monoclinic SiGe<sub>5</sub>N<sub>8</sub> [Cc], neutral vacancy on the N sublattice (site 5 of 8), 28-site supercell; DFT (LDA) (remark: doubtful); net spin moment of the cell: 0.498 μB; largest spin moment on one atom: 0.191 μB
PbSb2O6-type SrSb2O6 [P-31m], neutral Sb vacancy, 27-atom cell; DFT-PBEsol; mean outward shift of the defect site's first shell of neighbours: 0.176 Å; largest shift of a host atom: 0.257 Å
vacancy-ordered double perovskite Rb2SnBr6 [Fm-3m], Ba substituting for Rb, 1 in 8; SCAN (remark: doubtful: it includes the strain energy of another functional's geometry); substitution energy: -1.9 eV
LaCu2Ge2 [I4/mmm], (100) surface, 6.3 Å film; DFT-PBE; work function: 3.9 eV
tetragonal BaSrO<sub>2</sub> (barium strontium oxide) [P4/mmm]; DFT-PBE; mean electron mass: 0.52 m_e
tetragonal InYAl<sub>2</sub>N<sub>4</sub> (indium yttrium aluminum nitride) [P-42m], C substituting for N, 6.25% C-doped; DFT-PBE; net spin moment of the cell: 1 μB; largest spin moment on one atom: 0.553 μB
tetragonal BaZn<sub>2</sub>P<sub>2</sub> (barium zinc phosphide) [I4/mmm], (101) slab, d<sub>slab</sub> = 3.8 Å; revPBE; electron affinity: 3.2 eV
AgInS2 [R-3m], (11-20) surface, 5.7 Å film; DFT (LDA) (remark: doubtful: it includes the strain energy of another functional's geometry); surface energy: 0.9 J/m2
ScAlN2 [R-3m], (10-10) surface, 5.3 Å film; DFT-PBEsol; ionization energy: 4.6 eV
orthorhombic intermetallic Sr<sub>3</sub>Ca<sub>3</sub>Hg<sub>4</sub> [Amm2], Al substituting for Hg (site 3 of 3), 25% Al-doped; DFT-PBEsol; lattice constant a: 4.360 Å; lattice constant b: 12.38 Å; lattice constant c: 11.93 Å; mean distance from the doped site to its 9 nearest neighbours: 3.314 Å; change in volume per atom: -0.159 %
rhombohedral PbSnSTe (11-20) surface [R3m], d<sub>slab</sub> = 4.3 Å; DFT-PBEsol; ionization energy: 4.7 eV
orthorhombic intermetallic AgCuAl (010) surface [Imm2], d<sub>slab</sub> = 6.3 Å; DFT (r2SCAN); calculated band gap: 0.0 eV
MnP-type WP [Pnma], (100) surface, 5.7 Å film; DFT-PBEsol; surface energy: 2.5 J/m2
tetragonal Ti<sub>2</sub>TaNbRu<sub>8</sub>Al<sub>4</sub> [I4/mmm]; PET-OMat-S (machine-learned potential); volume: 14 Å³/atom
HfSe3, sheet; DFT-PBEsol; mean distance to the nearest neighbour: 2.545 Å; height between the outermost atoms: 6.120 Å; lattice constant a: 3.695 Å; lattice constant b: 5.324 Å; mean distance from Hf to its 8 nearest neighbours: 2.741 Å
Ru3Co [C2/m]; DFT-PBEsol; energy of formation: 0.1 eV/atom
Janus SnSSe, sheet, 3 ML; PBE+D3(BJ) (remark: doubtful); ionization energy: 5.7 eV
WSeTe, sheet; HSE06@PBE (remark: doubtful); ionization energy: 5.4 eV
trigonal Ta<sub>2</sub>NbCN<sub>2</sub> [P3m1]; DFT-PBE; volume: 11 Å³/atom
ScIn3Al2N6 [P3m1], neutral N vacancy (next to 3 Al and 1 In), 36-atom cell; DFT-PBE; mean outward shift of the defect site's first shell of neighbours: 0.129 Å; largest shift of a host atom: 0.370 Å
orthorhombic MgAlB<sub>4</sub> (magnesium aluminum boride) [Immm], neutral vacancy on the Al sublattice, vs. pure elements, 24 atoms/cell; DFT-PBEsol; defect formation energy: 2.3 eV
monoclinic Mo<sub>2</sub>NbReS<sub>8</sub> [No. 6], 2D slab, number of layers: 2; PBE+D3(BJ) (remark: doubtful); ionization energy: 5.2 eV
3R-MoS<sub>2</sub> [R3m], sheet, 2 ML; PET-OMat-S+D3(BJ) (machine-learned potential); cleavage energy: 0.5 J/m2
tetragonal K<sub>2</sub>TaNbO<sub>6</sub> (potassium tantalum niobium oxide) [P4/mmm]; revPBE; volume: 13 Å³/atom
rhombohedral LiAlPI (11-20) surface [R3m], d<sub>slab</sub> = 4.2 Å; vdW-DF-cx (remark: doubtful: the cells may differ in a second way, such as a distortion that only some of them made, so their differences needn't come from the stated change); ionization energy: 5.3 eV
zinc-blende InP [F-43m]; GLLB-SC; calculated band gap: 1.5 eV; vs lab value: band gap 1.34 eV (zinc blende, 300 K)
VS2 [P-3m1]; PBE+D3(BJ); density of states within about 0.2 eV of the Fermi level: 0.686 states/eV per atom; mean Fermi velocity: 3.404 10⁵ m/s
monoclinic Ga<sub>3</sub>AlSb<sub>4</sub> (gallium aluminum antimonide) [Cm], (010) slab, d<sub>slab</sub> = 8.7 Å; DFT-PBEsol; ionization energy: 4.6 eV
W4S3Te5 [Pm]; rev-vdW-DF2; density of states within about 0.4 eV of the Fermi level: 0.291 states/eV per atom
hexagonal CsCdBr<sub>3</sub>; HSE06@PBE; calculated band gap: 4.0 eV; vs lab value: optical gap 4.1 eV (experimental value quoted from earlier work)
hexagonal TaNbC<sub>2</sub> (tantalum niobium carbide) [P-6m2], (11-20) slab, d<sub>slab</sub> = 6.2 Å; MACE-MPA-0 (machine-learned potential); surface energy: 2.7 J/m2
W3Mo2 [I4/mmm], Ta substituting for Mo, 1 in 10; DFT (r2SCAN) (remark: doubtful); substitution energy: -0.6 eV